Computed values

EV93 gives orthorhombic Au2SrGeS4 (I222) a lowest photon energy hν with α ≥ 10 μm⁻¹ of 2.546 eV, a power reflection coefficient at 589 nm of 24.70 %, an index of refraction at 589 nm of 2.976, an imaginary part of the refractive index at 589 nm of 0.028, an index of refraction at 193 nm of 2.330 and an imaginary part of the refractive index at 193 nm of 1.826.
BEEF-vdW gives Tl3WO3F3 (R3) a theoretical band gap of 3.73 eV.
HSE06 hybrid DFT gives orthorhombic Sn2NiBa (Cmcm) a bulk modulus B0 of 58 GPa.
DFT-LDA predicts that Zr8C4O (P-4m2) (+0.5% biaxial strain in the (001) plane) has a density of states within about 0.4 eV of the Fermi energy of 0.561 states/eV per atom.
DFT (PBEsol) gives hexagonal FeGe (-3% uniaxial deformation along [0001]) a density of states within about 0.2 eV of the Fermi energy of 0.909 states/eV per atom, a spin polarization near the Fermi level of -62.75 %, a maximum site-projected spin moment of 1.246 μB, an energy difference ΔE with respect to the unstrained lattice of 10.52 meV/atom and a uniaxial tensile stress (negative in compression) of -7.766 GPa. In the lab, unstrained FeGe (P6/mmm) shows an ordered moment of 1.6 μB (single crystal, for Fe, 4.2 K, single-crystal neutron diffraction).
HSE06 hybrid DFT predicts that tetragonal CuAuPd6 (P4/mmm) (+2.4% uniaxial deformation along [001]) has a V/N of 15.0 Å³ per atom.
PET-OMAD-S (machine-learned potential) gives orthorhombic TiMg2O4 (Imma) (under biaxial strain of -1.6% in the (010) plane) an energy difference ΔE with respect to the unstrained lattice of 4.945 meV/atom and a mean in-plane stress σ∥ (positive = tensile) of -4.551 GPa.
DD-r2SCANH predicts that FrCsPtH2 (I4mm) has a theoretical band gap of 2.70 eV.